In experiments on bulk MgF2 (P42/mnm), the optical gap is 11.8 eV (single crystal). At the HSE06@PBE level, a (001)-oriented rutile magnesium difluoride surface [#136] (6.2 Å film) shows a computed lowest direct bandgap of 8.370 eV.

As measured, bulk Sb2Se3 (orthorhombic, Pnma) has a smallest direct gap of 1.17 eV (298 K). According to HSEsol, a sheet of Sb2Se3 [Pnma] (2 layers) has a computed lowest direct bandgap of 1.326 eV.

According to hybrid DFT (HSE06), a (100)-oriented tetragonal Hf2KLaO6 surface [#121] (11.4 Å film) has a computed lowest direct bandgap of 5.272 eV.

According to revPBE, the (001) surface of GeSiO4 [P-421m] (11.2 Å film) has a computed lowest direct bandgap of 0.896 eV.

Experimentally, GeI2 (P-3m1) has a band gap of 2.59 eV (optical measurement). At the DFT (PBEsol) level, CdI2-type GeI2 [P-3m1] shows a computed lowest direct bandgap of 1.858 eV.

When MoO3 (orthorhombic alpha-MoO3, Pnma) is measured, the smallest direct gap is 3.2 eV (nanostructure, diffuse reflectance spectroscopy). At the GLLB-SC level, a sheet of MoO3-II [P21/m] (2 layers) shows a computed lowest direct bandgap of 4.039 eV.

At the DFT (r2SCAN) level, a (11-20)-oriented trigonal AuS2Y surface [#156] (11.0 Å film) (remark: doubtful: the cells may differ in a second way, such as a distortion that only some of them made, so their differences needn't come from the stated change) shows a computed lowest direct bandgap of 1.097 eV.

According to revPBE, the (11-20) surface of MgSnBi2 [R3m] (4.8 Å film) has a computed lowest direct bandgap of 0.731 eV.

Experiment gives bulk GaSe (P63/mmc) a smallest direct gap of 1.97 eV (powder, diffuse reflectance). At the PBE+D3 level, a sheet of beta-GaSe [P63/mmc] (1 layer) shows a computed lowest direct bandgap of 2.157 eV.

According to DFT (r2SCAN), a (100)-oriented tetragonal Li3PS2Se2 surface [#113] (15.4 Å film) has a computed lowest direct bandgap of 2.186 eV.

According to GLLB-SC, tetragonal Cd3SeTe2 [#119] has a computed lowest direct bandgap of 1.318 eV.

According to DFT (r2SCAN), a sheet of orthorhombic In2Te5 (diindium pentatelluride) [#36] (2 layers) has a computed lowest direct bandgap of 1.267 eV.

Experiment gives GaP (F-43m) a smallest direct gap of 2.78 eV (zincblende, 300 K). According to r2SCAN+rVV10, zinc-blende GaP [F-43m] has a computed lowest direct bandgap of 2.415 eV.

At the HSE06@PBE level, the (010) surface of AlBN2 [Cm] (6.7 Å film) shows a computed lowest direct bandgap of 3.357 eV.

At the RPBE level, a (11-20)-oriented rhombohedral As2BeGe surface [#160] (7.7 Å film) shows a computed lowest direct bandgap of 0.664 eV.

Experiment gives bulk AgCl (Fm-3m) a smallest direct gap of 5.1 eV (roughly, at an unstated temperature, from the absorption edge). At the HSE06@PBE level, the (001) surface of rock-salt AgCl [Fm-3m] (8.4 Å film) shows a computed lowest direct bandgap of 4.059 eV.

Experimentally, bulk AgInS2 (chalcopyrite, I-42d) has a band gap of 1.9 eV (direct, at unspecified low temperature, electroreflectance). At the HSE06@PBE level, a (110)-oriented chalcopyrite AIS surface (4.2 Å film) shows a computed lowest direct bandgap of 3.017 eV.

According to HSE06@PBE, a sheet of orthorhombic Sb2Te3 (antimony tritelluride) [#62] (2 layers) has a computed lowest direct bandgap of 0.957 eV.

According to DFT (PBE), monoclinic AlN4Sc2Y [#12] has a computed lowest direct bandgap of 1.238 eV.

According to hybrid DFT (HSE06), a sheet of rhombohedral GeSb2SeTe3 [#160] (1 layer) has a computed lowest direct bandgap of 0.727 eV.

At the hybrid DFT (HSE06) level, a (100)-oriented tetragonal O4SiSn surface [#82] (5.3 Å film) shows a computed lowest direct bandgap of 4.311 eV.

When bulk GeS (Pnma) is measured, the smallest direct gap is 1.6 eV (single crystal, room-temperature absorption). At the hybrid DFT (HSE06) level, a (11-20) slab of rhombohedral GeS (germanium(II) sulfide) [#160] (22.6 Å film) shows a computed lowest direct bandgap of 0.988 eV.

According to PBE0@PBE, a (11-20)-oriented trigonal AsGaInP surface [#156] (8.3 Å film) has a computed lowest direct bandgap of 2.617 eV.

According to PBE+D3(BJ), a sheet of trigonal Ga2SSe [#156] (1 layer) has a computed lowest direct bandgap of 2.333 eV.

As measured, bulk P0.5As0.5 (alloy, Cmce) has a band gap of 0.26 eV (absorption edge from polarised infrared reflection). According to PBE+rVV10L, a sheet of monoclinic AsP [#5] (2 layers) has a computed lowest direct bandgap of 0.243 eV.

At the DFT (LDA) level, a (100)-oriented orthorhombic CdPbS2 surface [#31] (3.9 Å film) shows a computed lowest direct bandgap of 1.252 eV.

At the r2SCAN+rVV10 level, a sheet of Janus SnSSe [P3m1] (1 layer) shows a computed lowest direct bandgap of 1.737 eV.

According to r2SCAN+D3(BJ), a sheet of monoclinic Pt2S7SeSn2 [#8] (2 layers) has a computed lowest direct bandgap of 1.714 eV.

At the DFT (PBE) level, a (110)-oriented orthorhombic HfPtS2Se2 surface [#44] (10.6 Å film) shows a computed lowest direct bandgap of 0.334 eV.

As measured, bulk SnS (orthorhombic, Pnma) has a smallest direct gap of 1.3 eV. According to HSE06@PBE, the (110) surface of SnS [Pnma] (3.8 Å film) has a computed lowest direct bandgap of 1.611 eV.

At the DFT (r2SCAN) level, the (11-20) surface of Al3PAs2 [P3m1] (9.9 Å film) shows a computed lowest direct bandgap of 1.322 eV.

According to HSE06@PBE, a (010)-oriented monoclinic HfMoO5 surface [#8] (7.7 Å film) (remark: doubtful: the cells may differ in a second way, such as a distortion that only some of them made, so their differences needn't come from the stated change) has a computed lowest direct bandgap of 4.127 eV.